Calculated properties

| Compound | Space group | Case | Method | Remark | Work function [eV] | expt. |
|---|---|---|---|---|---|---|
| (010) Hf2N2TiZr surface | Amm2 | 11.2 Å film | MS-PBEl | - | 3.45 | - |
| Mg7Pd2Ag | P3m1 | (11-20) surface, 6.9 Å film | r2SCAN | doubtful: the cell's symmetry or starting geometry may have kept it from a lower structure | 3.88 | - |
| (100) AlGeTa4 surface | I422 | 6.2 Å film | HSE06 | - | 3.77 | - |
| (110) Al2FeRu surface | Fm-3m | 4.1 Å film | PBEsol | - | 4.57 | - |
| (101) PdRh5 surface | P4/mmm | 10.4 Å film | PBEsol | - | 4.88 | - |
| (10-10) Ga2MgPd4Sc surface | R-3m | 6.4 Å film | r2SCAN | - | 3.85 | - |
| (11-20) MgNSc2 surface | P6_3/mmc | 6.4 Å film | HSEsol | - | 3.17 | - |
| (101) Pd3TiZn2 surface | P4/mmm | 11.0 Å film | PBEsol | - | 4.40 | - |
| (100) Al2MgPt5 surface | I4/mmm | 4.0 Å film | PBEsol | - | 4.69 | - |
| (11-20) Ag2GaSc4Zn surface | R-3m | 4.7 Å film | PBEsol | - | 3.76 | - |
| (001) CoNi2 surface | I4_1/amd | 15.5 Å film | PBEsol | - | 4.93 | - |
| LaIrNi2 | R3m | (11-20) surface, 8.4 Å film | rMS-RPBEl | - | 3.47 | - |
| (010) C2OZr3 surface | C2/m | 14.7 Å film | HISS | - | 2.45 | - |
| (001) In2LaRh surface | Cmcm | 7.9 Å film | HISS | - | 3.87 | - |
| (111) PuRh3 surface | Pm-3m | 4.5 Å film | SCAN+rVV10 | - | 4.04 | - |
| Se2Ta | Cmce | 2D slab, 3 layers | HSEsol+SOC | - | 5.59 | Se2Ta (P63/mmc): work function = 5.5 eV (film, 4 layers, in-situ ultraviolet photoemission) |